First-principles data

- the reaction CH2OH* → CHOH* + H* on N/Ti-terminated TiN(100): optB88-vdW//rev-vdW-DF2 (remark: the same calculation in rev-vdW-DF2 missed its lab check) reaction barrier measured from the adsorbed reactant 1.73 eV
- interstitial hydrogen near the interfaces of SiO2 with the two polar faces of GaN, a-SiO2 on N-face GaN(000-1), interface 2, 0.1 Å into the SiO2, q = +1: bonded to 1 N, q = -1: bonded to 1 Si: DFT (r2SCAN) (remark: one site in one model; a metastable level in HSE06; the H stays a proton, with its electrons on the stack's own atoms; the same calculation in HSE06 missed its lab check) defect transition level (0/-1) above E_V of GaN 2.19 eV
- LaGa6 intermetallic in P4/nbm, r2SCAN lattice parameters and atomic positions: r2SCAN with spin–orbit coupling + Boltzmann transport with a constant mean free path (remark: the same calculation in r2SCAN missed its lab check; so anisotropic that a polycrystal's value can lie far from the mean) initial slope dρ_H/dB of the ordinary Hall resistivity for B ∥ a at 295 K (negative if electron-like) -10.8 ×10⁻¹⁰ m³/C, ordinary Hall coefficient R_0 in the low-field limit (T = 295 K, H ∥ c, negative for electrons) -5.12 ×10⁻¹⁰ m³/C, orientation-averaged normal Hall coefficient at 295 K (low field, negative for n-type conduction) -8.93 ×10⁻¹⁰ m³/C
- amorphous Si3N4 with 4.3 NH2 and 4.3 NH per nm², (cyclopentadienyl)tris(dimethylamido)hafnium adsorbed on a full inhibitor layer of benzenethiol (bound by PhSH + NH2* → C6H5S* + NH3; 3.4 per nm²), 1.16 nm² cell, gas at 10 Pa: transition-state theory on rev-vdW-DF2//r2SCAN+rVV10 (remark: not checked against measurements; one patch of a glass that a learned potential made; the slab has a lower form; with estimated vibrations) log10(equilibrium coverage) of the molecularly adsorbed species at 250 °C, as a fraction of sites and with reactions neglected -9.7
- gas-phase dissociation GeCl3(dmp)⁺ → GeCl2(dmp)⁺ + Cl, dmp: 3-dimethylaminopropyl: ωB97M-V//ωB97X-D3(BJ) (remark: not checked against measurements) fragmentation energy at 0 K 1.26 eV
- amorphous Ta2O5 with 4.7 OH per nm², reaction C3H9OSi* + H2O → C3H10OSi + OH* at a full inhibitor layer of (dimethylamino)trimethylsilane (bound by SiMe3(NMe2) + H* → SiC3H9* + C2H7N; 3.9 per nm²), 1.27 nm² cell, gas at 10 Pa: transition-state theory on r2SCAN+rVV10 (remark: this method missed its lab check on layers' densities and losses; one patch of a glass that a learned potential made; the slab has a lower form) Arrhenius activation energy of the reaction from the adsorbed state at 250 °C 0.83 eV, log10(ν / s⁻¹) of the reaction out of the adsorbed state at 250 °C 13.3, log k (base 10, k in s⁻¹) for the surface reaction from the adsorbed state at 250 °C 5.4, log10 of the back-reaction rate constant in s⁻¹ at 250 °C 8.5, Arrhenius-form activation energy for release of the gaseous product from the surface at 250 °C 0.93 eV, log10 of the attempt frequency for desorption of the volatile product in s⁻¹ at 250 °C 19.6
- surface reaction MoO2Br2_ads → MoO2Br_ads + Br_ads on Mo(110) with 10.7 × 10¹⁴ cm⁻² of preadsorbed O, supercell area of 1.12 nm²: harmonic transition-state theory on optB88-vdW//rev-vdW-DF2 (remark: the same calculation in rev-vdW-DF2 missed its lab check on clean surfaces' barriers; the layer rearranges into a higher form than its reference, and a lower one may exist; it may split as it lands; the layer has a lower arrangement that the search missed; the barrier may be too high, as the path starts above the reactants' lowest state) lg(k_fwd/s⁻¹) at 200 °C 6.3, lg(k_fwd/s⁻¹) at 300 °C 7.5, lg(k_fwd/s⁻¹) at 400 °C 8.3
- Sn–Hf pair (neutral atoms, isolated), lowest state found, head-on (180° c.m. scattering), c.m. energies: scalar-relativistic r2SCAN (remark: not checked against measurements) minimum approach distance at an energy of 300 eV 0.978 angstrom, minimum approach distance at an energy of 1000 eV 0.734 angstrom, minimum approach distance at an energy of 3000 eV 0.541 angstrom
- polar orthorhombic (Pca21) Hf0.5Zr0.5O2 with Gd on 6.25% of the cation sites and compensating vacancies on 1.56% of the O sites, clamped to the polar phase's (111) plane at +1% biaxial strain, in its own lowest orientation, one quasi-random Hf15Zr15Gd2O63 cell: r2SCAN+rVV10 (remark: not checked against measurements) relative energy (polar Pca2_1 film = 0) 0.0 meV per formula unit
- W (210) surface in Im-3m, miscut from (110), without reconstruction: r2SCAN+rVV10 on rescaled PBEsol geometries (remark: not checked against measurements) work function 4.40 eV [experimental value: work function = 4.38 eV ((210) face)]
- reaction Ni(tmeda)Cl2* → Ni(CH3N(CH3)CH2CHN(CH3)CH3)Cl2* + H* on Si-terminated NiSi2(111), tmeda: tetramethylethylenediamine: optB88-vdW//rev-vdW-DF2 (remark: the same calculation in rev-vdW-DF2 missed its lab check; a much lower path may exist; it probably has a faster way to split) reaction barrier measured from the adsorbed reactant 2.72 eV, apparent activation barrier, referenced to the gas-phase reactant 0.97 eV
- gas-phase dissociation BH2(NMe3) → BH2 + NMe3: ωB97M-V//ωB97X-D3(BJ) (remark: not checked against measurements) BDE at 0 K 1.66 eV
- melt-quenched amorphous InGaZnO4 (quench rate 270 K/ps), O atom (bonded to 1 In, 1 Ga and 1 Zn at 1.83 to 2.07 Å) (the higher in coupling of 2 such), defect-free, melt-quenched sample 1: DFT (r2SCAN) (remark: such values missed their lab check; a learned potential made the glass; the sign means little, as η is near 1) ¹⁷O QCC (C_Q) 4.88 MHz, EFG asymmetry parameter η 0.93
- interstitial B in a stack of amorphous Al2O3 between Mo(110) electrodes, 1.6 Å from the electrode's outer plane at interface 1, 8.9×10¹³ per cm²: DFT (PBEsol) (remark: one site in one model) number of electrons transferred from the defect to the electrode (Bader) -0.78, Bader charge on B -1.94 e
- AlAs (aluminum arsenide), substitutional vanadium impurity at the Al site, neutral charge state, spin moment 2 μ_B, defect density 1×10²⁰ cm⁻³: HSE06 (partly with r2SCAN force constants) + T-matrix and Boltzmann transport (remark: the same calculation in r2SCAN missed its lab check; leaves out scattering by the defect's spin or reorientation) κ_lat at 300 K with boundary scattering (L = 20 nm) 8.10 W/m-K, κ_lat at 300 K with boundary scattering (L = 100 nm) 19.1 W/m-K, κ_lat at 300 K with boundary scattering (L = 1000 nm) 38.3 W/m-K
- oxygen interstitial (O_i) in a-In-Ga-Zn-O with In:Ga:Zn = 3:1:2, peroxide when q = 0, with d(O–In) = 2.15, 2.17 Å for one O, d(O–Zn) = 2.00 Å and d(O–In) = 2.26 Å for the other, ε_F at the CBM, O-rich limit (½O2 reference): hybrid DFT (HSE06) (remark: a learned potential made the glass; not checked against measurements, and a related check on crystals missed; a single hole may be bound too weakly; one site in one model) energy of formation for charge state -1 0.60 eV
- amorphous In-Ga oxide (In:Ga = 1:5), In atom (neighbours O at 2.08, 2.09, 2.10, 2.22 and 2.38 Å; nearest metal Ga at 2.92 Å; 2.24 Å from the defect) at an O vacancy (charge +1; the missing O was bonded to 2 In and 2 Ga; nearest metals Ga at 2.1 Å, In at 2.2 Å, In at 2.2 Å, Ga at 2.6 Å and Ga at 3.1 Å): HSE06 on r2SCAN geometries (remark: a learned potential made the glass; this form is never the stable one in HSE06) s-projected atomic spin population (PAW sphere) 0.048 electrons, p contribution to the atom's net spin in its projector augmented-wave (PAW) sphere 0.036 electrons, d contribution to the atomic spin moment inside the PAW sphere 0.012 electrons
- polar orthorhombic HfO2 (space group Pca2_1) with 12.5% of the cations replaced by Sc and 6.25% of the anions replaced by F, zero external stress, random alloy modelled by one Hf28Sc4O60F4 SQS: DFT (r2SCAN) ε_r^S (static, mean) 20.5, low-frequency dielectric constant along [100], the long axis, at constant strain 18.5, b-axis static k value at fixed strain 21.3, κ along the polar axis c (static, fixed strain) 21.8
- SiMe3(OEt) adsorbed on dried amorphous SiO2, with strained, exposed Si and 1.4 free OH per nm², adsorbed as the whole molecule, 0.69 per square nanometre: r2SCAN+rVV10 (remark: this method missed its lab check; one small patch, and a learned potential made the glass; the surface is metastable, as it has a lower form) adsorption energy, negative when adsorption is favourable -1.58 eV
- wurtzite GaN in P63mc, Ge on Ga's site, with the pure elements as reservoirs: r2SCAN with HSE06 band edges (remark: not checked against measurements) defect formation energy at mid-gap 0.46 eV, most stable charge state with the Fermi level at midgap 1 e
- bare Ta(110), ordered monolayer of the carboxylic acid C5H10O2 (R-COOH → RCOO* + ½ H2, R = butyl), 4.35 molecules per nm², 1 per cell: rev-vdW-DF2 (remark: a carboxylate has bent over, and binds through its carbon too) number of gauche defects in the tails 0 per cell, average number of molecule–surface bonds 9 per molecule, mean molecule–substrate oxygen–tantalum bond distance 2.32 angstrom, mean molecule–substrate carbon–tantalum bond distance 2.51 angstrom
- clean Ru(0001), reaction aniline → C6H6N* + H* (by C-H scission), 1.01 nm² slab cell, gas phase at 10 Pa: transition-state theory on optB88-vdW//r2SCAN+rVV10 (remark: r2SCAN+rVV10 missed its lab check on sticking probabilities; assumes that the H is carried off) log10 of net reaction events per site per second at 150 °C, disregarding competing reactions 3.1, log10 of net reaction events per site per second at 250 °C, disregarding competing reactions 4.3, log10 of net reaction events per site per second at 350 °C, disregarding competing reactions 4.3, log10 of net reaction events per site per second at 450 °C, disregarding competing reactions 4.3
- Y-for-Al substitution at the (21-30) 180° domain wall of wurtzite-structure AlN, kinked IDB* (one kink per 2½ cells) advancing by kink motion, -2% biaxial strain in the plane normal to the polar axis, defect charge 0, wall area per defect 81 Å²: HSE06 on r2SCAN+rVV10 geometries (remark: not checked against measurements) ΔE‡ of the domain-wall step through the defect, easier direction 0.991 eV, energy barrier for the DW to step through the point defect, hard direction of motion 1.038 eV, overall DW propagation barrier across the defect site (easier direction) 1.442 eV, overall activation energy for the domain wall to cross the defect, harder direction 1.478 eV, total barrier to moving the same area of domain wall with no defect present 1.235 eV
- SrHfO3 (perovskite, 8 f.u. cell, 2 Ba in place of Sr), one stress-free SQS supercell, P21/m symmetry, a_pc ≤ b_pc ≤ c_pc: DFT (PBEsol) (remark: not checked against measurements) a 4.087 angstrom, b-axis length 4.091 angstrom, lattice parameter c 4.108 angstrom, V/f.u. 68.68 Å^3, mean octahedron–anion–octahedron bond angle 160.1 degrees, largest absolute difference between a cell angle and 90° 0.1 degrees
- NbAs (niobium arsenide) in I4_1md, freestanding (100) thin film (t = 0.69 nm), slab of 4 atomic layers, ordered H adlayer (2.4 atoms/nm²) on the top surface: PBEsol on rescaled r2SCAN geometries (remark: not checked against measurements) adsorption energy per H atom relative to ½ H2 (negative = bound, no ZPE) -1.37 eV
- amorphous Ga-Zn oxide (Ga:Zn = 1:2), Zn atom (bonded to 4 O; 3.92 Å from the defect) at interstitial H (charge +1; as a hydroxyl; nearest metals Ga at 2.4 Å, Zn at 2.5 Å, Zn at 2.6 Å, Ga at 2.8 Å and Zn at 3.1 Å): HSE06 on r2SCAN geometries (remark: such values missed their lab check; a learned potential made the glass) zinc-67 quadrupolar coupling C_Q 19.8 MHz
- sinoite (Si2N2O), pair made of a substitutional P impurity at the Si site and a H interstitial (P_{Si}–H_{i}), charge -1, spin 1/2, about C1 symmetry, nucleus: H with 1 N at 1.03 Å, part of the defect, 2.75 Å from the atom with the most spin: DD-PBE0 on HSE06 geometries (remark: this charge is never the stable one) isotropic ¹H HFCC a_iso -0.20 MHz, T(¹H) (A∥ = A_iso + 2T) 2.45 MHz, ∫(ρ↑ − ρ↓) dV over the atom's Voronoi cell 0.002 electrons
- clean Cu(111), bis(cyclopentadienyl)ruthenium adsorbed on a full inhibitor layer of ethanol (bound by EtOH → C2H5O* + ½ H2; 4.7 per nm²), less one molecule per cell,, 1.48 nm² slab cell, gas phase at 10 Pa: transition-state theory on optB88-vdW//r2SCAN+rVV10 (remark: not checked against measurements; with estimated vibrations) log10(equilibrium coverage) of the molecularly adsorbed species at 250 °C, as a fraction of sites and with reactions neglected -5.9
- alpha-Al2O3, O vacancy (VO), overall spin moment 0 μB when the defect charge is 0, 1 μB when it is -1: hybrid DFT (HSE06) (remark: one charge is never the lowest (negative U)) mass-weighted displacement ΔQ between charge states 0 and -1 3.13 amu^½ Å, largest single-atom relaxation between charge states 0 and -1 0.47 angstrom
- 3C-SiC in F-43m, pair made of a substitutional N impurity at the C site and a C vacancy (NC–VC), 3C polytype, charge 0, spin 1/2, about Cs symmetry, nucleus: N with 3 Si at 1.79 to 1.80 Å, part of the defect, 3.63 Å from the atom with the most spin: DD-PBE0 on HSE06 geometries isotropic hyperfine parameter A_iso of ¹⁴N -2.28 MHz, dipolar hyperfine coupling T of ¹⁴N (A∥ = A_iso + 2T) -0.15 MHz, ¹⁴N NQCC -2.03 MHz, ∫(ρ↑ − ρ↓) dV over the atom's Voronoi cell -0.005 electrons
- CH2/RuAl(100) (Al-terminated): RPBE//rev-vdW-DF2 (remark: the same calculation in rev-vdW-DF2 missed its lab check) ΔE_f [CH4(g)/H2(g) reference] 1.33 eV
- clean Ge(001)-(2×1) surface, reaction SiH3CH3(g) → SiH2CH3* + H* (dissociative adsorption; SiH2CH3 goes to the Ga atom and H to the Ge atom) at the two atoms of one dimer (bare Ge and bare Ga), 2.56 nm² supercell: rev-vdW-DF2//r2SCAN+rVV10 (remark: r2SCAN+rVV10 missed its lab check on barriers; one fragment hasn't reached its own site) ΔE‡ (from the adsorbed state) 0.77 eV, saddle-point energy relative to the separated reactants 0.40 eV, E_a,overall (largest energy increase from any state to a later one) 0.77 eV